{"compound": "K2NiF4-type SnSr₂O₄", "space_group": "I4/mmm", "method": "PET-MAD-S 1.6 (machine-learned potential)", "volume per atom [A^3/atom]": 14.9}
{"compound": "Ta2RuCo", "space_group": "P4/mmm", "system": "at 12 GPa", "method": "GGA-PBEsol", "cell parameter a [Å]": 3.024, "cell parameter along the c axis [Å]": 6.170, "density ρ [g/cm3]": 15.36, "mean nearest-neighbor separation [Å]": 2.614, "d_min(Ru–first shell) [Å]": 2.685, "longest Ru bond length in the first coordination shell [Å]": 3.085}
{"compound": "CBr2Se4", "space_group": "Pna21", "system": "at 1.5 GPa", "method": "HSE06+D3(BJ)", "calculated band gap [eV]": 2.05}
{"compound": "ZnZrMg", "space_group": "P4/nmm", "method": "BEEF-vdW", "formation energy [eV atom⁻¹]": -0.13}
{"compound": "LuSiO", "space_group": "R3̄m", "system": "+2.25% shear strain between [11-20] and [1-100]", "method": "r²SCAN-L", "remark": "doubtful", "me* [m_0]": 0.29}
{"compound": "Cs4HgP2", "space_group": "R-3m", "method": "LDA", "hole eff. mass (directional harmonic avg.) [m_0]": 1.123}
{"compound": "AlGa₄Sb₅", "space_group": "Cm", "method": "PET-MAD-S 1.6 (machine-learned potential)", "G_Hill [GPa]": 27.62, "modulus of elasticity (Hill average) [GPa]": 69.76, "VRH Poisson's ratio": 0.263, "empirically estimated Vickers hardness [GPa]": 4.170, "polycrystalline longitudinal elastic wave velocity vl [km s⁻¹]": 4.052, "aggregate shear-wave velocity VS [km s⁻¹]": 2.297}
{"compound": "Sr2TiSnO6", "space_group": "Fm-3m", "method": "GGA-PBEsol", "formation energy [eV atom⁻¹]": -2.77}
{"compound": "Mg₃Co₂", "space_group": "P3̄m1", "method": "rMS-RPBEl", "remark": "doubtful", "volume per atom [A^3/atom]": 18.3}
{"compound": "Ta4Ru2CoCu", "space_group": "Amm2", "method": "PET-OMat-S (machine-learned potential)", "volume per atom [A^3/atom]": 15.5}
{"compound": "HfFr₂H₆", "space_group": "P3̄m1", "method": "PET-MAD-S 1.6+D3(BJ) (machine-learned potential)", "G_Hill [GPa]": 6.39, "modulus of elasticity (Hill average) [GPa]": 16.53, "elastic modulus C11 [GPa]": 23.84, "elastic modulus C12 [GPa]": 6.63, "elastic modulus C13 [GPa]": 11.58, "elastic modulus C33 [GPa]": 14.66}
{"compound": "C₈H₄N₂", "space_group": "P2₁/c", "system": "at 1 GPa", "method": "HSE06+D3", "cell parameter a [Å]": 3.769, "lattice constant b [Å]": 6.962, "cell parameter along the c axis [Å]": 11.51, "density ρ [g/cm3]": 1.433, "mean nearest-neighbor separation [Å]": 1.146, "d_min(H–first shell) [Å]": 1.079, "observed": "C8H4N2 (P21/c): a = 3.868, b = 7.08, c = 12.127 Å (single crystal, 293 K, single-crystal diffraction, on the paper's own axes)"}
{"compound": "Ba5As2OSe", "space_group": "P4/mmm", "method": "GGA-PBEsol", "formation energy [eV atom⁻¹]": -1.62}
{"compound": "Cd₃Mg₂S₄Se", "space_group": "Imm2", "method": "HSE", "volume per atom [A^3/atom]": 25.0}
{"compound": "SiO₂", "space_group": "C2/m", "method": "r²SCAN", "me* [m_0]": 0.67, "observed": "SiO2 (amorphous): electron mass 0.5 m_e (film, tunnelling effective mass, thermally grown thin oxide, Fowler-Nordheim tunnelling)"}
{"compound": "CuPd", "space_group": "Pmmn", "system": "on the lattice of PdAg", "method": "GGA-PBEsol", "bulk modulus K [GPa]": 64}